First-principles data

compound & symmetry & case & method & mean atomic volume [Å³ per atom] & lab value \\
\hline
Rh8P3 & Pm-3m & - & r2SCAN meta-GGA & 14.6 & - \\
tungsten sulfoselenide (WSeS) & R3m, no. 160 & - & r²SCAN+D4 & 19.4 & - \\
Fe6 Ge4 Nb1 Si2 & P6/mmm, no. 191 & - & DFT (PBE) & 12.9 & - \\
Pb3TaS2 & P-6m2 & - & r²SCAN+rVV10 & 24.4 & - \\
CsMgFeTe$_3$ (cesium magnesium iron telluride) & Cmcm, no. 63 & - & HSE06 hybrid DFT & 35.5 & - \\
NiMnSe$_2$ (nickel manganese selenide) & C2, no. 5 & - & r2SCAN meta-GGA & 22.1 & - \\
La$_2$Au$_2$In intermetallic & P4/mbm, no. 127 & - & DFT (PBE) & 27.1 & - \\
CoFe2O4 & Imma & - & r²SCAN+rVV10 & 10.2 & - \\
Cl1 S3 & P-1, no. 2 & - & r²SCAN+D4 & 26.1 & - \\
Na$_2$GdCl$_5$ (sodium gadolinium chloride) & Pnma, no. 62 & - & r²SCAN+rVV10 & 23.0 & - \\
Cr1 Lu1 O1 Se2 & C2/m, no. 12 & - & r2SCAN meta-GGA & 17.2 & - \\
Cl5 P1 Sr4 & Immm, no. 71 & - & r2SCAN meta-GGA & 30.5 & - \\
CeRh$_3$ intermetallic & Pm-3m, no. 221 & - & r2SCAN meta-GGA & 16.4 & volume = 16.28 Å³/atom (diffraction) \\
F7 In1 Te1 & P2$_1$, no. 4 & - & r²SCAN+rVV10 & 15.2 & - \\
Bi$_3$InSn$_2$Se$_8$ (bismuth indium tin selenide) & C2/m, no. 12 & - & r²SCAN+rVV10 & 28.3 & - \\
Ti$_7$Fe$_9$Si$_2$ (titanium iron silicide) & R-3m, no. 166 & - & r2SCAN meta-GGA & 13.3 & - \\
sodium metaborate (NaBO$_2$) & P2$_1$/c, no. 14 & - & HSE06 hybrid DFT & 13.2 & NaBO2 (R-3c): volume = 11.08 Å³/atom (diffraction) \\
KFeO$_3$ (potassium iron oxide) & Fd-3m, no. 227 & - & DFT (PBE) & 12.5 & - \\
K1 La1 Se4 Si1 & P2$_1$, no. 4 & - & r2SCAN meta-GGA & 29.8 & - \\
Hf$_8$Pd$_{11}$ intermetallic & P4/mmm, no. 123 & - & r2SCAN meta-GGA & 18.1 & - \\
RbVCl$_3$ (rubidium vanadium chloride) & P6$_3$/mmc, no. 194 & - & r²SCAN+U+rVV10 & 25.2 & volume = 25.77 Å³/atom (diffraction) \\
Hg1 Se4 Si1 Tl2 & I-42m, no. 121 & - & r²SCAN+rVV10 & 26.8 & - \\
L12 Ni$_3$Ga & - & - & DFT (PBE) & 11.5 & - \\
SrGaGe & P63/mmc & - & r2SCAN meta-GGA & 24.8 & - \\
CaFe2O4 & Cmcm & - & r²SCAN+U & 10.7 & - \\
F1 O3 Ta1 Zn1 & Pc, no. 7 & - & B3LYP & 11.9 & - \\
Li$_5$Ni$_2$H$_{13}$ (lithium nickel hydride) & P4/m, no. 83 & - & r2SCAN meta-GGA & 8.6 & - \\
CaZrO3 & R-3 & - & r2SCAN meta-GGA & 13.7 & CaZrO3 (Pm-3m): volume = 12.99 Å³/atom (diffraction) \\
TiCrB (titanium chromium boride) & P-62m, no. 189 & treated as non-magnetic & r2SCAN meta-GGA & 10.9 & - \\
K$_2$BiRuO$_6$ (potassium bismuth ruthenium oxide) & R-3, no. 148 & - & r2SCAN meta-GGA & 15.7 & - \\
C1 Hf5 Si3 & P6$_3$/mcm, no. 193 & - & r2SCAN meta-GGA & 16.5 & - \\
CrTcO4 & I41md & - & r²SCAN+U & 10.4 & - \\